{"compound": "Pd8Si2Sn", "space_group": "#12", "method": "DFT-r2SCAN", "shortest Pd–Si bond length [Å]": 2.39, "shortest Pd–Sn bond length [Å]": 2.67}
{"compound": "Ag2S3Si", "space_group": "#15", "method": "DFT-r2SCAN", "calculated electronic band gap [eV]": 1.41}
{"compound": "FrSe3Sn", "space_group": "#2", "method": "r2SCAN+rVV10", "mean atoms-in-molecules (AIM) basin volume for Fr [Å3]": 43.6, "mean atoms-in-molecules (AIM) basin volume for Sn [Å3]": 19.1, "mean atoms-in-molecules (AIM) basin volume for Se [Å3]": 36.7}
{"compound": "NaO4", "space_group": "#127", "method": "DFT-r2SCAN", "electron density-of-states effective mass [m_0]": 16, "conduction band effective density of states Nc at 300 K [per cm³]": 1.5e+21, "separation between the lowest conduction band and the next one of the same spin [eV]": 0.00, "effective mass of a hole (m*h) [m_0]": 8.7, "density-of-states mass md* for holes [m_0]": 15, "effective density of states in the valence band at 300 K [per cm³]": 1.4e+21}
{"compound": "As3Ca2InPd4", "space_group": "#115", "method": "DFT-r2SCAN", "bare conduction-electron plasma energy Ep [eV]": 4.15, "minimum Drude plasma frequency over polarization directions [eV]": 3.80, "lowest-energy plasmon [eV]": 13.61, "−Re(ε)/Im(ε) at a wavelength of 633 nm": 0.70, "fraction of incident sunlight absorbed by an opaque specimen [%]": 41, "visible transmittance T_vis at a film thickness of 10 nm [%]": 48}
{"compound": "Ag3UI2F6", "space_group": "C2/m", "method": "r2SCAN+U shifted to the HSE06 gap", "photon energy at which the direct absorption coefficient reaches 1 μm⁻¹ [eV]": 3.18, "calculated onset energy in excess of the band gap Eg [eV]": 0.29, "photon energy at which the direct absorption coefficient reaches 10 μm⁻¹ [eV]": 5.12, "α at 589 nm (direct transitions only) [per μm]": 0.00, "ideal PCE at 0.5 μm absorber thickness (direct transitions only) [%]": 3.1}
{"compound": "Cu3Ni5Zn3", "space_group": "#1", "method": "DFT-r2SCAN", "ρλ along the worst axis [×10⁻¹⁶ Ω m²]": 13.3}
{"compound": "Ca2N4NbTi", "space_group": "#10", "method": "DFT-r2SCAN", "Im ε_inter at ħω = 3 eV": 9.0, "Im ε_inter at ħω = 5 eV": 5.0}
{"compound": "Au8Ge2Zn", "space_group": "#12", "method": "DFT-r2SCAN", "occupation n_4p per Ge atom": 2.8, "occupied Ge 4p band centre relative to EF [eV]": -4.15}
{"compound": "A-site-ordered perovskite Cu3EuFe4O12", "measured": "band gap 0.12 eV (A-site ordered quadruple perovskite, low-temperature antiferromagnetic insulator, ceramic, infrared reflectivity)", "method": "DFT-HSE06", "calculated lowest direct bandgap [eV]": 2.00}
{"compound": "tellurium (Te)", "space_group": "#148", "method": "r2SCAN+rVV10", "elastic constant C15 [GPa]": -6.9}
{"compound": "CdLi2Sb", "space_group": "#225", "method": "DFT-r2SCAN", "elastic constant C11 [GPa]": 39.7, "elastic constant C12 [GPa]": 38.4, "elastic constant C44 [GPa]": 29.1}
{"compound": "Rh2MnSi", "space_group": "P4/mmm", "method": "DFT-r2SCAN", "reflectance at 450 nm [%]": 40, "reflectance at 550 nm [%]": 42, "reflectance at 633 nm [%]": 45, "reflectance at 650 nm [%]": 46}
{"compound": "AgO6UV", "space_group": "#14", "method": "r2SCAN shifted to the HSE06 gap", "n (λ = 589 nm, E at 35° to c)": 2.14, "index of refraction for b-polarized light (589 nm)": 2.15, "n(589 nm) at 29° from the a axis": 2.29}
{"compound": "Cs2HgNbCl6", "space_group": "C2/m", "method": "r2SCAN+rVV10", "calculated electronic band gap [eV]": 0.33}
{"compound": "MoTi2V", "space_group": "#216", "method": "DFT-r2SCAN", "ratio of absorption cross-section to particle volume for a small sphere suspended in water at wavelengths of 400 to 700 nm [μm²/μm³]": 13, "ratio of absorption cross-section to particle volume for a small sphere suspended in water at wavelengths of 700 to 1350 nm [μm²/μm³]": 4.4}